Ni₄Pt₂Si₃ [No. 38] (uniaxial strain ε = +1% along [010]) was studied in revPBE, where its density of states within about 0.2 eV of the Fermi energy equals 0.249 states/eV per atom.
Within r²SCAN, beta-WB [Cmcm] (at 10 GPa) is found to have a density of states within about 0.2 eV of the Fermi energy of 0.360 states/eV per atom, a mean magnitude of the group velocity on the Fermi surface of 7.230 10⁵ m/s and a melting point of 3043 K. As measured, WB (β, Cmcm) at ambient pressure has a melting point of 2800 °C (congruent, approximate).
An atomically thin sheet of MoReS₄ was studied in r²SCAN, where its density of states within about 0.2 eV of the Fermi energy equals 0.528 states/eV per atom.
Within WC, BaNiS2 [P4/nmm] is found to have a density of states within about 0.2 eV of the Fermi energy of 0.479 states/eV per atom.
Cu3Au-type Pt₃Sc was studied in optB88-vdW, where its density of states within about 0.2 eV of the Fermi energy equals 0.727 states/eV per atom, its mean magnitude of the group velocity on the Fermi surface equals 3.785 10⁵ m/s, its G_H equals 93.46 GPa, its polycrystalline Young's modulus (Hill) equals 242.9 GPa, its elastic stiffness coefficient c11 equals 293.3 GPa and its elastic stiffness coefficient c12 equals 155.8 GPa.
NbReS₃Se [No. 156] was studied in PBE+D3(BJ), where its density of states within about 0.2 eV of the Fermi energy equals 0.781 states/eV per atom.
Se₂Ta [No. 194] ((0001) biaxial strain, ε = +0.75%) was studied in GGA-PBE, where its density of states within about 0.2 eV of the Fermi energy equals 0.818 states/eV per atom.
FeNi₃ [No. 166] was studied in GGA-PBE, where its density of states within about 0.2 eV of the Fermi energy equals 1.215 states/eV per atom, its mean magnitude of the group velocity on the Fermi surface equals 2.694 10⁵ m/s, its spin polarisation near the Fermi level equals -70.27 %, its maximum site-projected spin moment equals 2.567 μ_B and its relative energy vs. the Pmmn polymorph equals 60.63 meV per atom. As measured, FeNi3 (Pm-3m) has an ordered moment of 2.75 μB (for Fe, neutron diffraction).
NiSi₂ [No. 140] was studied in r²SCAN, where its density of states within about 0.2 eV of the Fermi energy equals 0.251 states/eV per atom.
Within GGA-PBE, CdCu [Amm2] is found to have a density of states within about 0.2 eV of the Fermi energy of 0.329 states/eV per atom and a mean magnitude of the group velocity on the Fermi surface of 12.14 10⁵ m/s.
Within WC, AuZn₂ [No. 225] is found to have a density of states within about 0.2 eV of the Fermi energy of 0.359 states/eV per atom and a mean magnitude of the group velocity on the Fermi surface of 11.42 10⁵ m/s.
Within rev-vdW-DF2, CuGe2TiO5 [P3m1] (remark: doubtful) is found to have a density of states within about 0.2 eV of the Fermi energy of 0.295 states/eV per atom.
Ge₂PbSi [No. 156] (uniaxial strain ε = -1.5% along [0001]) was studied in r²SCAN+rVV10, where its density of states within about 0.2 eV of the Fermi energy equals 0.093 states/eV per atom.
Mn3Co3Pt2 [P4mm] (+1.2% uniaxial strain along [110]) was studied in GGA-PBE (remark: not the ground state), where its density of states within about 0.2 eV of the Fermi energy equals 0.964 states/eV per atom, its spin polarisation near the Fermi level equals -36.97 %, its maximum site-projected spin moment equals 3.488 μ_B, its energy relative to the unstrained structure equals 1.220 meV per atom and its stress along the uniaxial loading direction (positive for tension) equals 1.887 GPa.
Within r²SCAN, Ge₄Pb [No. 119] ((001) biaxial strain, ε = +1.2%) (remark: doubtful) is found to have a density of states within about 0.2 eV of the Fermi energy of 0.076 states/eV per atom.
Within GGA-PBE, BaO₂Zr [No. 160] (uniaxial strain ε = -1% along [0001]) (remark: doubtful) is found to have a density of states within about 0.2 eV of the Fermi energy of 0.270 states/eV per atom.
rock-salt ErSb [No. 225] ((111) biaxial strain, ε = +2%) was studied in DFT-LDA, where its density of states within about 0.2 eV of the Fermi energy equals 8.427 states/eV per atom, its mean magnitude of the group velocity on the Fermi surface equals 0.428 10⁵ m/s, its spin polarisation near the Fermi level equals -94.41 % and its maximum site-projected spin moment equals 2.510 μ_B. In experiments on unstrained ErSb (Fm-3m), the ordered moment is 7 μB (for Er, at a low temperature, by neutron diffraction).
Si4CGe3 [Amm2] (-1.5% uniaxial strain along [100]) was studied in vdW-DF-cx, where its density of states within about 0.2 eV of the Fermi energy equals 0.123 states/eV per atom.
ClGa₂Sb [No. 187] (at 2 GPa) was studied in DFT-LDA, where its density of states within about 0.2 eV of the Fermi energy equals 0.289 states/eV per atom.
MoIrSi [F-43m] was studied in GGA-PBE, where its density of states within about 0.2 eV of the Fermi energy equals 0.750 states/eV per atom, its mean magnitude of the group velocity on the Fermi surface equals 3.719 10⁵ m/s, its G_H equals 66.28 GPa, its polycrystalline Young's modulus (Hill) equals 180.6 GPa, its elastic stiffness coefficient c11 equals 284.2 GPa and its elastic stiffness coefficient c12 equals 186.6 GPa.
Within GGA-PBEsol, ordered ZrSi₀.₅Ge₀.₅ [No. 47] (fixed Ti₂SiGe cell) is found to have a density of states within about 0.2 eV of the Fermi energy of 0.358 states/eV per atom and a mean magnitude of the group velocity on the Fermi surface of 6.261 10⁵ m/s.
Al₃Cu₂Rh [No. 42] (at 10 GPa) was studied in SCAN, where its density of states within about 0.2 eV of the Fermi energy equals 0.245 states/eV per atom.
An atomically thin sheet of SeTeZr (fixed MoSeTe cell) was studied in GGA-PBE, where its density of states within about 0.2 eV of the Fermi energy equals 0.463 states/eV per atom.
Co₃Fe₄Ni [No. 229] was studied in BLYP, where its density of states within about 0.2 eV of the Fermi energy equals 1.119 states/eV per atom, its spin polarisation near the Fermi level equals -73.62 % and its maximum site-projected spin moment equals 2.684 μ_B.
Within DFT-LDA, ordered Sb₀.₅As₁.₅In [No. 187] is found to have a density of states within about 0.2 eV of the Fermi energy of 0.480 states/eV per atom.
ordered Si₀.₅Sn₀.₅ [No. 164] was studied in r²SCAN+rVV10, where its density of states within about 0.2 eV of the Fermi energy equals 0.234 states/eV per atom.
Bi₂Na₃ [No. 15] (uniaxial strain ε = +1.2% along [100]) was studied in r²SCAN (remark: doubtful), where its density of states within about 0.2 eV of the Fermi energy equals 0.284 states/eV per atom.
TaHfSe4 [P-6m2] was studied in LDA (VWN), where its density of states within about 0.2 eV of the Fermi energy equals 0.534 states/eV per atom.
Within DFT-LDA, PrFe2GaBi [I4mm] (on the lattice of PrFe2GaSb) (remark: doubtful) is found to have a density of states within about 0.2 eV of the Fermi energy of 1.032 states/eV per atom.
ordered Hf₀.₅Ti₀.₅GeSi [No. 22] ((001) biaxial strain, ε = -2.4%) was studied in GGA-PBEsol, where its density of states within about 0.2 eV of the Fermi energy equals 0.346 states/eV per atom, its energy relative to the unstrained structure equals 17.49 meV per atom and its mean biaxial stress (tension positive) equals -8.184 GPa.
LuFeBC [P4mm] was studied in DFT-LDA, where its density of states within about 0.2 eV of the Fermi energy equals 0.688 states/eV per atom, its spin polarisation near the Fermi level equals -51.86 % and its maximum site-projected spin moment equals 1.303 μ_B.
MoNa₂O₆Re [No. 148] (+3.6% shear deformation between [11̄00] and [0001]) was studied in GGA-PBEsol, where its density of states within about 0.2 eV of the Fermi energy equals 0.276 states/eV per atom.